Computed values

When tetragonal Sn₈PbSi (tin lead silicide) (I4̄) is calculated with WC (remark: doubtful: it includes the strain energy of another functional's geometry), the E_f is 0.1 eV/atom.

We ran MACE-MPA-0 (machine-learned potential) on orthorhombic TaNbNi intermetallic (Cmmm) and found that its GH is 39.20 GPa, its Young's modulus (Voigt–Reuss–Hill average) is 110.2 GPa, its highest zone-center phonon frequency of the computed cell is 170.5 cm-1, its Poisson's ratio (Voigt–Reuss–Hill average) is 0.405, its polycrystalline longitudinal sound velocity is 4.580 km s⁻¹ and its transverse wave speed cT in a polycrystalline solid is 1.830 km s⁻¹.

We ran HSE06+D3(BJ) on TeOS (P21/m) and found that its mean atomic volume is 18 A^3/atom.

When tetragonal Rb₂ZnSnTe₄ (rubidium zinc tin telluride) (I4̄2m) is calculated with GGA-PBEsol, the Debye temperature (elastic) is 141.4 K.

When hexagonal BaPd₃Ga₂ intermetallic (P6/mmm) is calculated with AM05, the E_f is -0.8 eV/atom.

When orthorhombic TaTi₃Si₂Ge₂ (Pmmm) is calculated with GGA-PBEsol, the Debye temperature (elastic) is 377.4 K.

We ran GGA-PBEsol on wurtzite AlN (P63mc) (remark: without LO-TO splitting) and found that its highest optical phonon frequency at Γ is 715 cm-1. Measurements on AlN (F-43m) find a highest zone-centre phonon of 646 cm⁻¹ (film, infrared spectroscopic ellipsometry).

We ran HSE12 on cubic KNa₂As (potassium sodium arsenide) (Fm3̄m) (remark: without LO-TO splitting) and found that its highest optical phonon frequency at Γ is 167 cm-1.

When triclinic Cs₂Se₂O₅ (P1) is calculated with SevenNet-l3i5 (machine-learned potential), the GH is 3.48 GPa, the Young's modulus (Voigt–Reuss–Hill average) is 9.27 GPa, the Poisson's ratio (Voigt–Reuss–Hill average) is 0.332, the polycrystalline longitudinal sound velocity is 2.031 km s⁻¹, the transverse wave speed cT in a polycrystalline solid is 1.018 km s⁻¹ and the Debye temperature (elastic) is 112.3 K.

We ran HSE06 hybrid DFT on tetragonal Li₂ClBr (P4̄m2) and found that its lattice parameter along the a axis is 4.015 Å, its c is 5.650 Å, its mass density is 2.356 g/cm³, its ⟨dNN⟩ is 2.426 Å and its average distance from Li to its 4 nearest neighbors is 2.456 Å.

When tetragonal copper aluminium ditelluride (CuAlTe₂) (I4̄2d) (biaxial ε∥ = -0.8%, (001) plane) is calculated with HSE06 hybrid DFT, the lattice parameter along the a axis is 6.021 Å, the c is 12.12 Å, the mass density is 5.227 g/cm³, the ⟨dNN⟩ is 2.605 Å, the shortest Al nearest-neighbour distance is 2.628 Å and the distance from aluminum to the furthest atom in its first coordination sphere is 2.628 Å. Experiment gives unstrained CuAlTe2 (chalcopyrite, I-42d) a = 5.976, c = 11.8 Å (298 K) and a density of 5.5 g/cm³.

When GeTiO4 (P21/c) (on the lattice of GeSiO4) is calculated with GGA-PBEsol, the calculated band gap Eg is 2.1 eV.

We ran GGA-PBEsol on CrIr5 (P-62m) and found that its DOS within ~0.2 eV of EF is 0.796 states/eV per atom, its GH is 177.3 GPa, its Young's modulus (Voigt–Reuss–Hill average) is 459.1 GPa, its C11 is 651.6 GPa, its C12 is 230.2 GPa and its C13 is 224.4 GPa.

When rhombohedral KCoS₂ (potassium cobalt sulfide) (R3m) is calculated with r2SCAN+rVV10, the calculated band gap Eg is 1.3 eV.

When rhombohedral AgAuSrSnCl₆ (R3) is calculated with r2SCAN meta-GGA, the mean atomic volume is 29 A^3/atom.

We ran GGA-PBEsol on triclinic Ga₄Se₃S₅ (P1) (+2.4% equibiaxial strain in (001), other strain components zero) (remark: doubtful) and found that its average high-frequency dielectric constant is 7.997 and its polarization-averaged long-wavelength refractive index is 2.828.

We ran B3PW91 on 2H delafossite silver aluminium oxide and found that its calculated lowest direct band-gap energy E_dir is 4.461 eV.

We ran PBEsol+D3(BJ) on tetragonal Be₂CuGaSe₄ (beryllium copper gallium selenide) (I4̄2m) and found that its mean atomic volume is 19 A^3/atom.

We ran HSEsol on Zr2Nb2CN3 (P4mm) and found that its mean atomic volume is 11 A^3/atom.

We ran r2SCAN+D3(BJ)-ATM on KAlGeO4 (I-4) and found that its E_f is -2.5 eV/atom.

When orthorhombic YAlGe (yttrium aluminum germanide) (Cmcm) is calculated with HSE06 hybrid DFT, the calculated band gap Eg is 0.0 eV.

We ran GGA-PBEsol on tetragonal BaMgTiSe₄ (barium magnesium titanium selenide) (P4/nbm) and found that its Debye temperature (elastic) is 176.0 K.

We ran MN12-SX on tetragonal SrZrPd₂ intermetallic (P4/mmm) (-1.5% equibiaxial strain in (001), other strain components zero) and found that its DOS within ~0.2 eV of EF is 0.527 states/eV per atom.

When trigonal scandium oxysulphide (Sc₂O₂S) (P3̄m1) is calculated with N12, the wavenumber of the lowest-lying optical phonon at the Brillouin zone centre (negative if imaginary) is 197.2 cm-1, the average high-frequency dielectric constant is 6.432, the polarization-averaged long-wavelength refractive index is 2.536 and the double refraction (ne − no) is -0.021.

When hexagonal BaMgCO₃F₂ (P6₃/m) is calculated with SevenNet-0 (machine-learned potential), the wavenumber of the lowest-lying optical phonon at the Brillouin zone centre (negative if imaginary) is 57.29 cm-1.

When ScPt3Al2 (P4/mmm) is calculated with DFT-LDA, the mean atomic volume is 15 A^3/atom.

When rhombohedral TaNbCo₃Cu intermetallic (R3m) (biaxial ε∥ = -1.5%, (0001) plane) is calculated with GGA-PBEsol, the DOS within ~0.2 eV of EF is 1.224 states/eV per atom, the energy difference ΔE with respect to the unstrained lattice is 8.449 meV/atom and the average of the two in-plane principal stresses (tension taken as positive) is -7.403 GPa.

When hexagonal La₂CdCuSi₂ (lanthanum cadmium copper silicide) (P6̄m2) is calculated with GGA-PBEsol, the compression modulus is 79 GPa.

We ran rVV10 on triclinic Hf₂Sn₂Te₅S₃ (P1) (remark: doubtful: the cell and its end members may not have kept one structure) and found that its ΔH_mix relative to HfSnS₄ (C2/m) and HfSnTe₄ (C2/m) is -14.91 meV/atom.

We ran GGA-PBEsol on tetragonal MgAs₂ (magnesium arsenide) (I4₁22) and found that its E_f is -0.3 eV/atom.

When monoclinic Tl₂ThSnS₄ (thallium thorium tin sulfide) (P2/m) is calculated with MGGAC, the me* is 0.35 m0.

When rutile germanium(IV) oxide (biaxial ε∥ = -1.5%, (110) plane) is calculated with TPSSh, the calculated band gap Eg is 3.4 eV. As measured, unstrained GeO2 (rutile, P42/mnm) has a band gap of 4.68 eV (10 K, optical absorption).